Simulation summary

| Compound | Symmetry | System | Method | Remark | Volume [Å³ per atom] | experimental value |
|---|---|---|---|---|---|---|
| Ni7Pt | P-6m2, hexagonal | under biaxial strain of -2.4% in the (0001) plane | SevenNet-l3i5 (machine-learned potential) | - | 11.1 | - |
| wurtzite zinc sulfide | P63mc, hexagonal | hexagonal wurtzite as starting point | TM | - | 19.4 | volume = 19.81 Å³/atom (diffraction) |
| Cu2ZnSiSSe3 | Cm | Cm order with 67% unlike pairs | HSE06 | - | 20.6 | - |
| Zr2HfSTe5 | Cm, monoclinic | - | r2SCAN+D3(BJ) | - | 29.8 | - |
| CoPd2PtTe6 | R-3 | - | r2SCAN+rVV10 | - | 22.8 | - |
| Si8Ge3C3Sn2 | Pm, monoclinic | - | r2SCAN | - | 17.9 | - |
| Mo2Co4NbTa | P-4m2, tetragonal | - | PBEsol | - | 13.1 | - |
| MoTa3N2 | P3m1, trigonal | - | r2SCAN+rVV10 | - | 13.0 | - |
| Ni5Pt6Co | Cmmm, orthorhombic | - | EAM (force field) | - | 12.7 | - |
| ordered AlP0.5As0.5 | R3m, rhombohedral | under biaxial strain of -2.4% in the (10-10) plane | PET-OMAD-S (machine-learned potential) | - | 21.0 | - |
| Co2MoCrTi4 | P4/mmm, tetragonal | - | PET-OMat-S (machine-learned potential) | - | 14.1 | - |
| Ge5Se7 | C2/m | - | MACE-MPA-0 (machine-learned potential) | doubtful: it relaxed to a cell whose proportions differ from the given one's by over 8% | 27.4 | - |
| Ca3SiO | Imma, orthorhombic | ε_[100] = +2%, uniaxial | HSE06 | - | 21.2 | unstrained Ca3SiO (Pnma): volume = 20.98 Å³/atom (diffraction) |
| RhSrBaGe | R3m, rhombohedral | under biaxial strain of -1% in the (0001) plane | PET-OMat-S (machine-learned potential) | - | 35.3 | - |
| CdMgRb2F6 | Fm-3m, cubic | - | PET-MAD-S 1.6 (machine-learned potential) | - | 15.1 | - |
| Zn2Cd2MgO5 | P1, triclinic | under biaxial strain of -1% in the (001) plane | PBEsol | doubtful: it relaxed to a cell whose proportions differ from the given one's by over 8% | 13.4 | - |